Computed values

SCAN predicts that cubic KHgBr3 (potassium mercury bromide) (Pm-3m) (remark: doubtful: it includes the strain energy of another functional's geometry) has a formation energy of -1.2 eV/atom. Experimentally, KHgBr3 (phase not stated) has a formation enthalpy of -550.2 kJ/mol.

GGA-PBEsol gives monoclinic In5AlP6 (indium aluminum phosphide) (Pm) (biaxial ε_∥ = +0.75%, (010) plane) a hole mass (harmonic mean over directions) of 0.157 m_e, an energy relative to the unstrained cell of 1.138 meV/atom and a mean in-plane stress, positive in tension of 1.005 GPa.

GGA-PBEsol predicts that monoclinic KNN (Cm) has an elastic Debye temperature of 520.7 K. As measured, KNaNb2O6 (alloy, Amm2) has a Debye temperature of 513.1 K (from elastic constants, ultrasonic interferometry at 2.7-10.8 GPa).

r²SCAN+rVV10 gives PbMgSn2Se4 (Cmmm) a computed band gap of 0.0 eV.

r²SCAN gives orthorhombic Pd-Au-Sn compound Pd2AuSn (Pmmm) a formation energy of -0.3 eV/atom.

PBEsol+DMFT gives rhombohedral Ba-Ir-Rh-In compound BaIrRh2In4 (R-3m) (biaxial ε_∥ = +3%, (11-20) plane) a computed band gap of 0.0 eV.

GGA-PBEsol predicts that trigonal La3TiAl2O9 (lanthanum titanium aluminum oxide) (P-3m1) (biaxial ε_∥ = +3%, (11-20) plane) has a volume of 12 Å³/atom.

MVS gives orthorhombic hafnia (Pmn2_1) (applied [100]–[010] shear of +3.38%) a computed band gap of 4.6 eV. Measurements on unstrained HfO2 (phase not stated) find a band gap of 5.8 eV (approximate value).

PET-OMat-S (machine-learned potential) predicts that tetragonal V4CrSe4 (vanadium chromium selenide) (I4/m) has a shear modulus (Hill average) of 32.45 GPa, a Young's modulus (Hill average) of 81.35 GPa, an elastic constant C11 of 81.69 GPa, an elastic constant C12 of 58.25 GPa, an elastic constant C13 of 21.77 GPa and an elastic constant C33 of 128.5 GPa.

rSCAN gives hexagonal Cd2Cu2PAs (P-6m2) a density of states within about 0.2 eV of the Fermi level of 0.255 states/eV per atom.

HSE gives cubic lanthanum titanium trioxide (Pm-3m) a density of states within about 0.2 eV of the Fermi level of 0.239 states/eV per atom.

HSE predicts that trigonal Nb-Al-Mo compound Nb3Al2Mo4 (P-3m1) (uniaxial [1-100] strain of -4.5%, laterally clamped) has an energy relative to the unstrained cell of 32.77 meV/atom and a uniaxial stress, positive in tension of -15.42 GPa.